Computed values

1. LiNaSeS (P3m1, No. 156): PBE density ρ 2.740 g/cm^3, nearest-neighbor distance averaged over all atoms 2.568 Å, unit cell dimension a 4.372 Å, unit-cell parameter c 10.32 Å, mean nearest-neighbor distance dNN(S) 2.328 Å, mean nearest-neighbor distance dNN(Se) 2.328 Å
2. C15 Laves phase Pd2Ba, Pt dopant on a Pd site, 1 in 16: r2SCAN density of electronic states g(E) within roughly 0.4 eV on either side of the Fermi level 0.242 states/eV per atom
3. ordered Si0.5Ge0.5C(110) surface (P4/mmm, No. 123), 6.4 Å film: PBE surface energy per unit area 0.82 J/m2
4. Ti3Al (trititanium aluminide) (P6_3/mmc, No. 194), Ta dopant on a Ti site, under -2.25% of biaxial strain in the (0001) plane, 1 in 18: PBEsol unit cell dimension a 5.555 Å, unit-cell parameter c 4.670 Å, mean distance between the dopant and its 12 nearest neighbours 2.814 Å, ΔV/V (per-atom volumes) 0.218 %
5. ordered Ge0.625Si0.375 (Cm, No. 8), neutral native Ge interstitial, 32-atom cell, Si-rich: r2SCAN (remark: doubtful) energy of formation 3.60 eV
6. SiC (Amm2), Li substituting for Si (next to 4 C), under +3% of biaxial strain in the (001) plane (on the ordered crystal's own axes), 1 in 16: PBEsol unit cell dimension a 3.180 Å, lattice parameter b 6.475 Å, unit-cell parameter c 8.928 Å, mean distance between the dopant and its 4 nearest neighbours 2.422 Å, ΔV/V (per-atom volumes) 1.395 %
7. ScInGa2N4 (Imma): PET-MAD-S 1.6 (machine-learned potential) enthalpy of formation -0.60 eV atom⁻¹
8. Cu2Na2TeO6 (C2/m, No. 12), neutral Cu-site vacancy, 33-atom cell: PBE total spin magnetic moment of the cell 1 Bohr magnetons, highest spin magnetic moment among all atomic sites 0.539 Bohr magnetons
9. Al12MoNbTi2 (Pmmm, No. 47), neutral Al on the Ti site, 32-atom cell: PBEsol density of electronic states g(E) within roughly 0.4 eV on either side of the Fermi level 0.338 states/eV per atom
10. InSbTe3 (R3m): PET-OMAD-S (machine-learned potential) (remark: doubtful: it includes the strain energy of another functional's geometry) enthalpy of formation -0.19 eV atom⁻¹
11. Sn3HfS8 (R-3m, No. 166), Cl dopant on a S site (next to 1 Hf and 2 Sn), 12.5% Cl: RPBE calculated maximum gap around the Fermi energy 0.818 eV, calculated energy of the lowest unoccupied state relative to the highest occupied state 0.000 eV
12. BaSrZnTeO6 (F-43m): PBEsol+U (remark: doubtful) mean high-frequency relative permittivity 4.517, mean long-wavelength refractive index 2.125
13. BiInIr (F-43m, No. 216): PBE density of electronic states g(E) within roughly 0.2 eV on either side of the Fermi level 0.458 states/eV per atom, mean Fermi speed 6.932 10⁵ m/s
14. galena (lead(II) sulfide), (001) surface plane, 12.0 Å film: PBE ionization potential 4.51 eV; vs experimental value: PbS (Fm-3m): ionisation energy 5 eV (photoemission threshold)
15. FeS (ferrous sulfide) (P4/nmm, No. 129), two-dimensional (2D) nanosheet, 3 layers: PBE (remark: doubtful) work function Φ 4.84 eV
16. TiZrN2 (P4/mmm), (110) surface, 8.8 Å film: PBEsol work function Φ 2.38 eV
17. Li (Fm-3m), (001) surface, 17.2 Å film: MEAM (force field) surface energy per unit area 0.41 J/m2
18. CsBrF (I4/mmm), (110) surface, 9.1 Å film: HSE06@PBE ionization potential 6.64 eV
19. Al6Te3SeS2, two-dimensional (2D) nanosheet: WC (remark: doubtful: the cell and its end members may not have kept one structure) E_mix (reference: Al2TeSe and Al2TeS sheets of the same type) -2.085 meV per atom
20. ordered In0.5Ga0.5Sb(11-20) surface (P3m1, No. 156), 4.5 Å film: WC (remark: doubtful: it includes the strain energy of another functional's geometry) surface energy per unit area 0.40 J/m2
21. Nb2ZrSr3O9 (P-3m1, No. 164): SevenNet-l3i5 (machine-learned potential) G_Hill 64.62 GPa, Hill-averaged Young's modulus 171.5 GPa, highest zone-center phonon frequency of the computed cell 728.8 1/cm, Poisson's ratio νH in the Hill approximation 0.327, speed of sound (longitudinal, polycrystalline) 6.821 km s⁻¹, polycrystalline shear wave velocity 3.460 km s⁻¹
22. zinc-blende CdSe (F-43m), (110) surface, 8.6 Å film: HSE06@PBE ionization potential 6.25 eV; vs experimental value: CdSe (phase not stated): ionisation energy 6.62 eV (single crystal, (110) face, 1x1 surface)
23. GdInN2 (R-3m), neutral N vacancy, 28-atom cell, from the pure elements: SevenNet-l3i5 (machine-learned potential) energy of formation 1.88 eV
24. Al6Ni2Rh2PtIr (I4mm, No. 107): MACE-MPA-0 (machine-learned potential) G_Hill 72.92 GPa, Hill-averaged Young's modulus 194.6 GPa, highest zone-center phonon frequency of the computed cell 350.2 1/cm, excess enthalpy over a mechanical mixture of P4mm IrRhNiAl3 and P4mm PtRhNiAl3 6.725 meV per atom
25. AlNbO4 (aluminium niobate) (Cmc2_1, No. 36): PBEsol (remark: doubtful) harmonic average of the effective mass of holes over crystal directions 1.323 m0
26. VTiGe4(110) surface (F222, No. 22), 4.3 Å film: PBE nearest-neighbor distance averaged over all atoms 2.591 Å, film thickness measured between the outermost atomic centers 3.046 Å, shortest interatomic distance 2.541 Å
27. Sb2S3 (antimony sulfide) (R-3m, No. 166), two-dimensional (2D) nanosheet, 1 layer: LDA calculated Eg^dir 0.964 eV; vs experimental value: bulk Sb2S3 (Pnma): smallest direct gap 1.72 eV (single crystal, direct, optical absorption)
28. MoSn2 (P6222), neutral Mo vacancy, 27-atom cell: PBEsol calculated energy of the lowest unoccupied state relative to the highest occupied state 0.000 eV
29. Co2FeMn (P4mm, No. 99): SevenNet-0 (machine-learned potential) enthalpy of formation -0.01 eV atom⁻¹
30. 1T-platinum diselenide (P-3m1, No. 164): rVV10 volume 21.9 Å3/atom; vs experimental value: volume 20.18 Å³/atom (diffraction)
31. In2Ca4N (I4_1/amd, No. 141): r2SCAN density of electronic states g(E) within roughly 0.4 eV on either side of the Fermi level 0.272 states/eV per atom
32. hexagonal lanthanum(III) chloride(0001) surface (P6_3/m, No. 176), 10.8 Å film: PET-OMat-S (machine-learned potential) surface energy per unit area 0.31 J/m2